DFT results

* SrAlSiH in P3m1: SCAN heat of formation -0.53 eV per atom
* GaAlO3 in R32, under biaxial strain of +1.5% in the (0001) plane, other dimensions fixed: DFT-PBEsol static dielectric constant ε0 13.9
* Ta2PbS6, sheet: DFT-PBEsol D(E) averaged from about 0.2 eV below to about 0.2 eV above EF 0.304 states/eV per atom
* TiNiSi4 in Amm2: DFT-PBEsol atomic volume 13.1 Å³/atom
* Sc2Ge2Te5 in P-3m1: rev-vdW-DF2 heat of formation -0.70 eV per atom
* Fe5Co4Ni in Cmmm, (001)-plane biaxial strain: +0.8%: DFT-PBEsol unit-cell parameter a 3.972 Å, b lattice parameter 19.83 Å, c-axis lattice parameter 2.790 Å, D_calc 8.668 g/cm^3, average distance from each atom to its closest neighbor 2.418 Å, shortest Fe–X distance (X in the first shell) 2.413 Å
* K7VSb4 in Pmn2_1: DFT-PBE heat of formation -0.35 eV per atom
* Cs2PdBr4 in P4/mmm: DFT-PBEsol (remark: doubtful) conduction-band effective mass 1.01 m_0
* ZrSiC2 in P6_3mc, under biaxial strain of +1.5% in the (0001) plane, other dimensions fixed: DFT-PBE conduction-band effective mass 0.51 m_0
* Mg2SiO4 in P-3m1: SevenNet-0+D3(BJ) (machine-learned potential) total energy with respect to the Pnma structure 63.41 meV/atom
* Pb2HfTiO6 in P4mm: DFT-PBEsol D_calc 9.215 g/cm^3, average distance from each atom to its closest neighbor 2.045 Å, unit-cell parameter a 5.631 Å, c-axis lattice parameter 4.187 Å, shortest Pb nearest-neighbor distance 2.537 Å
* CoS in P6_3/mmc, at a pressure of 2 GPa: DFT-HSE06 theoretical VBM–CBM gap 0.00 eV
* WMoSe4 in P-6m2, (0001)-plane biaxial strain: -2.4%: GFN1-xTB (tight binding) (remark: doubtful: it relaxed to a cell whose proportions differ from the given one's by over 8%) atomic volume 18.5 Å³/atom
* Mg2SnSiN4 in I-4, -0.75% uniaxial strain along [100]: PET-OMat-S+D3(BJ) (machine-learned potential) atomic volume 12.2 Å³/atom
* tetragonal TlInTe2 in I4/mcm, shear strain of +4.5% between the [100] and [001] directions: DFT (LDA) theoretical VBM–CBM gap 0.47 eV [observed: unstrained TlInTe2 (I4/mcm): band gap = 0.86 eV (indirect)]
* Na3LiZn2S4 in Imm2, uniaxial strain ∥ [100]: +2.4%: DFT-PBEsol (remark: doubtful) hole effective mass mh* harmonically averaged over directions 0.559 m_0
* BaTaNO2 in P4/mmm: DFT (LDA) theoretical VBM–CBM gap 0.21 eV [observed: BaTaNO2 (perovskite, Pm-3m): optical gap = 1.9 eV (powder, 298 K, diffuse reflectance onset)]
* VW3CN3 in P3m1: PET-MAD-S 1.6 (machine-learned potential) atomic volume 9.9 Å³/atom
* zinc-blende BP in F-43m: DFT-PBEsol atomic volume 11.6 Å³/atom [observed: volume = 11.77 Å³/atom (diffraction)]
* Fe4SnGe7 in Amm2, (100)-plane biaxial strain: -1%: DFT (LDA) D(E) averaged from about 0.4 eV below to about 0.4 eV above EF 0.567 states/eV per atom, spin polarization near the Fermi level -31.47 %, highest spin magnetic moment among all atomic sites 1.396 μ_B
* PtAg3 in Pm-3m: DFT-PBEsol D(E) averaged from about 0.2 eV below to about 0.2 eV above EF 0.336 states/eV per atom, Fermi-surface average of vF 8.436 10⁵ m/s
* V2RuB2 in P4/mnc: DFT-PBE highest spin magnetic moment among all atomic sites 0.000 μ_B
* Ca2HgSb in Fm-3m, under biaxial strain of +3% in the (111) plane, other dimensions fixed: DFT-PBE D(E) averaged from about 0.2 eV below to about 0.2 eV above EF 0.785 states/eV per atom, Fermi-surface average of vF 5.500 10⁵ m/s
* paraguanajuatite (Bi2Se3), (0001)-plane biaxial strain: +0.8%: PBE+D3(BJ) atomic volume 28.4 Å³/atom [observed: unstrained Bi2Se3 (R-3m): volume = 28.38 Å³/atom (diffraction)]
* ZrTiN2 in R-3m: DFT-r2SCAN D(E) averaged from about 0.2 eV below to about 0.2 eV above EF 0.398 states/eV per atom
* MoFe2Al in Fm-3m: revPBE (remark: not the ground state) theoretical VBM–CBM gap 0.00 eV
* GeSi5C5Sn in P3m1, +2.4% biaxial strain in the (0001) plane: GFN1-xTB (tight binding) D(E) averaged from about 0.4 eV below to about 0.4 eV above EF 0.264 states/eV per atom
* FePtPdNi in Pmmm, -4.5% biaxial strain in the (010) plane, other dimensions held: SevenNet-l3i5 (machine-learned potential) strain energy 70.77 meV/atom, avg. in-plane stress (+ = tension) -19.95 GPa
* Na3AlF6 in Fm-3m: SCAN (remark: doubtful) hole effective mass mh* harmonically averaged over directions 3.280 m_0
* 2H-PbI2 in P-3m1, (0001)-plane biaxial strain: -2.4%: PBE+D3(BJ) unit-cell parameter a 4.449 Å, c-axis lattice parameter 7.137 Å, D_calc 6.257 g/cm^3, average distance from each atom to its closest neighbor 3.225 Å, shortest I–X distance (X in the first shell) 3.225 Å, longest I–neighbour distance in the first coordination sphere 3.225 Å [observed: unstrained PbI2 (P-3m1): a = 4.561, c = 6.985 Å (powder X-ray diffraction); unstrained PbI2 (hexagonal, layered, P-3m1): density = 6.2 g/cm³]
* CaSi2 in P4_132: DFT-r2SCAN (remark: without LO-TO splitting) highest-frequency Γ mode without LO–TO splitting 455 cm⁻¹ [observed: CaSi2 (layered Zintl phase, R-3m): highest zone-centre phonon = 415 cm⁻¹ (powder, Raman spectroscopy)]
* HfVN2 in P-6m2: TPSS D(E) averaged from about 0.2 eV below to about 0.2 eV above EF 0.469 states/eV per atom, Fermi-surface average of vF 3.142 10⁵ m/s